NiAg2Zn3 (P4/mmm)
functional: optB88-vdW
volume: 14.7 Å³/atom

TaTe4 (P4/mcc)
functional: HLE17
calculated band gap: 0.00 eV
lab value: band gap 0 eV (metallic, no gap)

Ba2SnF8 (C2/m)
functional: PET-MAD-S 1.6 (machine-learned potential)
bulk modulus: 49 GPa

LaYPt2B2N2 (P4mm)
functional: PBEsol
volume: 13.5 Å³/atom